{"compound": "In3GaSc2N6", "space_group": "C2/m", "method": "PBEsol0", "theoretical band gap Eg [eV]": 3.40}
{"compound": "Rb4IrCuC4", "space_group": "P-3m1", "method": "HSE03", "theoretical band gap Eg [eV]": 1.09}
{"compound": "MoReS3Se", "space_group": "Pm", "method": "rSCAN", "theoretical band gap Eg [eV]": 0.00}
{"compound": "(010) BaSeS surface", "space_group": "Cc", "system": "t_film = 4.9 Å", "method": "PBE0@PBE", "theoretical band gap Eg [eV]": 3.50}
{"compound": "Mg4ZnO5", "space_group": "Immm", "system": "(010) surface, 8.4 Å film", "method": "HSE06@PBE", "theoretical band gap Eg [eV]": 4.49}
{"compound": "Si3H", "system": "atomically thin sheet, Br-terminated in place of the outermost H", "method": "hybrid DFT (HSE06)", "theoretical band gap Eg [eV]": 1.58}
{"compound": "NaLiTaNbO6", "space_group": "R3", "method": "DFT-LDA", "theoretical band gap Eg [eV]": 3.13}
{"compound": "Ta2O5", "space_group": "Pmmn", "method": "DFT (PBE)", "theoretical band gap Eg [eV]": 2.09, "lab value": "Ta2O5 (phase not stated): band gap = 4.0 eV (n-type)"}
{"compound": "(11-20) In3PSb2 surface", "space_group": "P3m1", "system": "t_film = 8.9 Å", "method": "DFT (PBE)", "theoretical band gap Eg [eV]": 0.96}
{"compound": "Bi2Sb4Te9", "space_group": "C2/m", "system": "atomically thin sheet, 2 monolayers", "method": "DFT-LDA", "theoretical band gap Eg [eV]": 0.43}
{"compound": "ZnSiO3", "space_group": "Ibam", "method": "PBE+D3(BJ)", "theoretical band gap Eg [eV]": 3.66}
{"compound": "Al2MgH8", "space_group": "P-3m1", "system": "atomically thin sheet, 2 monolayers", "method": "HSEsol", "theoretical band gap Eg [eV]": 5.70}
{"compound": "GaAl2PAs2", "space_group": "Imm2", "system": "(010) surface, 6.0 Å film", "method": "PBE+SOC", "theoretical band gap Eg [eV]": 0.49}
{"compound": "OsRuFe6C8", "space_group": "R3", "method": "vdW-DF-cx", "theoretical band gap Eg [eV]": 0.21}
{"compound": "ZrO2", "space_group": "P42/nmc", "system": "(100) surface, 5.4 Å film", "method": "DFT (PBE)", "theoretical band gap Eg [eV]": 2.57, "lab value": "bulk ZrO2 (tetragonal, P42/nmc): band gap = 5.8 eV"}
{"compound": "ZnMgO2", "space_group": "Pmc21", "method": "HSE06@PBE", "theoretical band gap Eg [eV]": 3.89, "lab value": "Mg0.5Zn0.5O (alloy): band gap = 4.5 eV (film, metastable solid solution)"}
{"compound": "(11-20) wurtzite CdS surface", "system": "t_film = 10.5 Å", "method": "PBE0@PBE", "theoretical band gap Eg [eV]": 3.29, "lab value": "bulk CdS (P63mc): band gap = 2.4 eV (295 K)"}
{"compound": "(010) GeSi2N4 surface", "space_group": "P21/m", "system": "t_film = 5.9 Å", "method": "HSE06@PBE", "theoretical band gap Eg [eV]": 2.86}
{"compound": "β-GaSe", "space_group": "P63/mmc", "system": "atomically thin sheet, 4 monolayers", "method": "PBEsol+D3(BJ)+SOC", "theoretical band gap Eg [eV]": 1.07, "lab value": "GaSe (P63/mmc): optical gap = 3.3 eV (nanostructure, 1 layer, cathodoluminescence)"}
{"compound": "(311) Rh surface", "system": "t_film = 11.4 Å", "method": "r2SCAN+rVV10", "theoretical band gap Eg [eV]": 0.00, "lab value": "bulk Rh (Fm-3m): band gap = 0 eV (a metal, no gap)"}
{"compound": "(110) CrMo2 surface", "space_group": "I4/mmm", "system": "t_film = 10.9 Å", "method": "DFT (PBEsol)", "remark": "doubtful", "theoretical band gap Eg [eV]": 0.00}
{"compound": "GaP", "method": "hybrid DFT (HSE06)", "theoretical band gap Eg [eV]": 2.27, "lab value": "band gap = 2.24 eV (p-type)"}
{"compound": "FeCo", "space_group": "R-3m", "method": "DFT (PBE)", "theoretical band gap Eg [eV]": 0.00, "lab value": "FeCo (phase not stated): band gap = 0 eV (metallic, no gap)"}
{"compound": "Cs2TaCl6", "space_group": "Fm-3m", "system": "(111) surface, 18.4 Å film", "method": "DFT (PBE)", "theoretical band gap Eg [eV]": 0.00}
{"compound": "BeCd4Se2Te3", "space_group": "Cm", "system": "(010) surface, 6.5 Å film", "method": "HSE06@PBE", "theoretical band gap Eg [eV]": 2.34}
{"compound": "AlN", "method": "HSE06@PBE", "theoretical band gap Eg [eV]": 5.60, "lab value": "band gap = 6.2 eV (adamantine, 300 K)"}
{"compound": "(10-10) wurtzite MgSe surface", "system": "t_film = 3.7 Å", "method": "HSE06@PBE", "theoretical band gap Eg [eV]": 4.06, "lab value": "bulk MgSe (zinc blende, F-43m): band gap = 4.05 eV (300 K)"}
{"compound": "Y2Si2O7", "system": "slab model of the (110) surface, approx. thickness 11 Å, Se instead of the outermost O", "method": "HSE06@PBE", "theoretical band gap Eg [eV]": 5.03}
{"compound": "In2PAs", "space_group": "R3m", "system": "(11-20) surface, 6.4 Å film", "method": "DFT (PBE)", "theoretical band gap Eg [eV]": 0.64}
{"compound": "(001) NbLaO4 surface", "space_group": "I41/a", "system": "t_film = 11.5 Å", "method": "PBE0@PBE", "theoretical band gap Eg [eV]": 6.66, "lab value": "bulk NbLaO4 (monoclinic fergusonite, C2/c): band gap = 4.35 eV (powder, UV-vis diffuse reflectance)"}
{"compound": "(100) Hg3Cd2SeTe4 surface", "space_group": "Imm2", "system": "t_film = 9.1 Å", "method": "hybrid DFT (HSE06)", "theoretical band gap Eg [eV]": 1.56}
{"compound": "AuCuSb2", "space_group": "P-3m1", "system": "(10-10) surface, 3.7 Å film", "method": "DFT-LDA", "theoretical band gap Eg [eV]": 0.00}